DFT results

Calculations on CuC2NH2Br in P-1 with DSH+SOC yield a calculated electronic band gap of 3.50 eV.

Calculations on MnVRb2F6 in Fm-3m with TPSSh yield a calculated electronic band gap of 2.77 eV.

Calculations on CsAg2TlCl4 in P2/m (on the lattice of CsK2TlCl4) with DFT-PBEsol yield a calculated electronic band gap of 2.51 eV.

As measured, MgWO4 (P2/c) has an optical gap of 4.17 eV (at an unstated temperature, by ultraviolet–visible spectroscopy, on a sample made by solid-state reaction). With mBJ, we obtain for huanzalaite (magnesium wolframate) (ε_biax = +2% in the (001) plane) a calculated electronic band gap of 4.54 eV.

Calculations on InCdPS in R3m with evGW0@r²SCAN yield a calculated electronic band gap of 1.65 eV.

As measured, unstrained ZnS (cubic, F-43m) has a band gap of 3.68 eV (298 K). With DFT-HSE06, we obtain for ZnS in P63mc (+1% uniaxial strain along [1-100], other dimensions held) a calculated electronic band gap of 3.22 eV.

With r²SCAN+rVV10, we obtain for Mg2HgZn2S5 in I-4m2 (at 1.5 GPa) a calculated electronic band gap of 2.01 eV.

Calculations on Bi3AsTe6 in R3m with HSEsol yield a calculated electronic band gap of 0.57 eV.

With DFT-PBEsol, we obtain for δ-tungsten mononitride in P-6m2 (+2.25% shear deformation between [0001] and [1-100]) a calculated electronic band gap of 0.00 eV.

Calculations on α-sodium aluminum dioxide with DFT-HSE06 yield a calculated electronic band gap of 6.91 eV.

With DFT-PBEsol, we obtain for ZrWSi in Fmmm a calculated electronic band gap of 0.00 eV.

With evGW0@r²SCAN, we obtain for PtSiS in Pca2_1 (under 15 GPa pressure) a calculated electronic band gap of 2.38 eV.